DFT results

[r2SCAN+rVV10] CuNiFeKrS₄ in C2/m, No. 12: D_calc = 4.09 g/cm³, E_hull (compound itself excluded from the hull) = 88 meV atom⁻¹, cohesive energy = 3.65 eV atom⁻¹, density of states at the Fermi level = 0.33 per eV per atom
[r2SCAN+U] NiFeHTeO₆ in P1, No. 1: elastic shear modulus = 72 GPa, modulus of elasticity = 185 GPa
[r2SCAN] Mn₂Pt in I4/mmm, No. 139: D_calc = 11.31 g/cm³, E_hull (compound itself excluded from the hull) = 43 meV atom⁻¹, cohesive energy = 4.58 eV atom⁻¹, density of states at the Fermi level = 0.62 per eV per atom
[r2SCAN+rVV10] MgCu₂As₂ in P3̄m1, No. 164: D_calc = 5.83 g/cm³, E_hull (compound itself excluded from the hull) = 83 meV atom⁻¹, cohesive energy = 3.43 eV atom⁻¹, density of states at the Fermi level = 0.41 per eV per atom
[r2SCAN+rVV10] Sn (elemental tin) in P6/mmm, No. 191: atomic volume = 27 Å³ per atom [expt.: Sn (I41/amd): volume = 27.06 Å³/atom (298 K, diffraction)]
[r2SCAN] Zr₆Si in Fmmm, No. 69: atomic volume = 22 Å³ per atom
[r2SCAN+rVV10] BeGe₂P₂ in I4̄m2, No. 119: calculated minimum direct energy gap = 0.65 eV
[r2SCAN] AlGe₃N₅ in C2/m, No. 12: ΔE_f = -0.4 eV atom⁻¹
[G0W0@r2SCAN] K4GeO3(NH2)2 in P21/c: calculated minimum direct gap minus fundamental gap from G0W0, excluding exciton binding = 0.02 eV
[r2SCAN] CaMgGe2 in Pnma: atomic volume = 22 Å³ per atom
[r2SCANh] Be₄AlO₄N in R3̄m, No. 166: calculated minimum direct energy gap = 7.09 eV, D_calc = 3.25 g/cm³, E_hull (compound itself excluded from the hull) = 77 meV atom⁻¹
[r2SCAN+rVV10] Li4MnTe3 in P-3m1: atomic volume = 25 Å³ per atom
[r2SCAN] Bi2O3 in P31, no spin: D_calc = 8.91 g/cm³, cohesive energy = 3.82 eV atom⁻¹ [expt.: Bi2O3 (monoclinic, P21/c): cohesive energy = 3.573 eV per atom (0 K); Bi2O3 (α (bismite), P21/c): density = 9.371 g/cm³ (298 K, X-ray density)]
[r2SCANh] AuI in P42/ncm: calculated bandgap energy = 2.7 eV
[r2SCAN] ZrSi₂N₄ in Cmce, No. 64: atomic volume = 11 Å³ per atom
[r2SCAN] LiMnCoGe in F4̄3m, No. 216: maximum local magnetic moment = 3.48 μ_B, μ_0M_s = 0.74 T, absolute value of the spin polarization at E_F = 89 %, energy by which FM order is favored over the best competing order = 44 meV per magnetic atom